DFT results

α-SnO (space group P4/nmm), sheet, 2 layers
functional: PBE+D3(BJ)
cleavage energy: 0.58 J/m²

(001)-oriented Ca2InN surface (space group Cmcm), 10.0 Å thick
functional: r²SCAN
remark: doubtful
density of states at the Fermi level: 0.360 states/eV per atom

wurtzite CuH, neutral Cu-site vacancy (V_{Cu}), 48-atom supercell, Cu-rich conditions
functional: GGA-PBEsol
formation energy: 0.16 eV

(110)-oriented ordered Sc0.8In0.2N surface (space group C2/m), 12.1 Å thick
functional: GGA-PBEsol
ionization potential: 3.96 eV

karrooite (MgTi2O5) (space group Cmcm), (001) surface plane, 5.0 Å thick
functional: MACE-MPA-0 (machine-learned potential)
surface energy: 1.17 J/m²

OsSe2, (001) film, about 9 Å thick
functional: GGA-PBEsol
ionization potential: 4.82 eV

MoTe2, Te-site As (As_{Te}) in a sheet, As doping level: 12.5%
functional: r²SCAN
remark: doubtful
ionization potential: 5.26 eV

(11-20)-oriented In2Al5 surface (space group R-3m), 7.7 Å thick
functional: optB88-vdW
remark: doubtful
density of states within about 0.2 eV of the Fermi level: 0.401 states/eV per atom

ordered Hf0.5Zr0.25Ti0.25O2 (space group Pmmm)
functional: GGA-PBEsol
volume: 11.9 Å³ per atom

MnBi2P2I2 (space group R-3m), two-dimensional (2D) nanosheet, 1-layer
functional: LDA
largest spin moment on one atom: 4.093 μB

(11-20)-oriented CoAg surface (space group R-3m), 8.1 Å thick
functional: GGA-PBE
work function: 4.14 eV

L12 Ni3Fe
functional: GGA-PBE
volume: 11.1 Å³ per atom
expt.: volume 11.14 Å³/atom (diffraction)

HfSnS2Se2 (space group Cm), two-dimensional (2D) nanosheet, 2L
functional: GGA-PBEsol
calculated band gap: 0.00 eV

(10-10)-oriented PbCa2F6 surface (space group P-3m1), 6.8 Å thick
functional: PBEsol+D3(BJ)
ionization potential: 6.64 eV

(11-20)-oriented ordered SnSe0.5Te0.5 surface (space group R-3m), 8.7 Å thick
functional: GGA-PBEsol
ionization potential: 4.53 eV

BiTe (space group P-3m1), neutral B interstitial, 36-atom cell
functional: PBE+D3(BJ)
largest shift of a host atom: 0.419 Å

Co (space group Fd-3m), (111) surface, 9.4 Å film
functional: MEAM (force field)
surface energy: 1.86 J/m²
expt.: Co (Fm-3m): mean surface energy 1.95 J/m² (solid-vapour, near melting point)

CoNiCu (space group I4mm)
functional: GGA-PBE
lowest optical phonon at the zone centre (negative if imaginary): 153.3 cm⁻¹

ordered SnPtS3.5Se0.5 (space group P3m1), neutral Sn self-interstitial (Sn_{i}), supercell of 36 atoms
functional: PBE+D3(BJ)
largest shift of a host atom: 0.521 Å

(11-20)-oriented CdSnAs2 surface (space group R-3m), 6.0 Å thick
functional: r²SCAN
density of states within about 0.2 eV of the Fermi level: 0.788 states/eV per atom

ordered In0.5Ga0.5S0.5Se0.5 (space group R3m), two-dimensional (2D) nanosheet, 3L
functional: PBE+D3
remark: doubtful
ionization potential: 4.89 eV

GaAl2Sb2As (space group Imm2), (100) surface, 6.4 Å film
functional: HSE06@PBE
electron affinity: 4.57 eV

TiO2(B) (space group C2/m), (100) surface, 11.7 Å film
functional: GGA-PBEsol
ionization potential: 7.55 eV
expt.: TiO2 (phase not stated): ionisation energy 7.3 eV

HgBrI (space group P-4m2), Te substituting for Br, 25% Te
functional: r2SCAN+D4
net spin moment of the cell: 1 μB
largest spin moment on one atom: 0.449 μB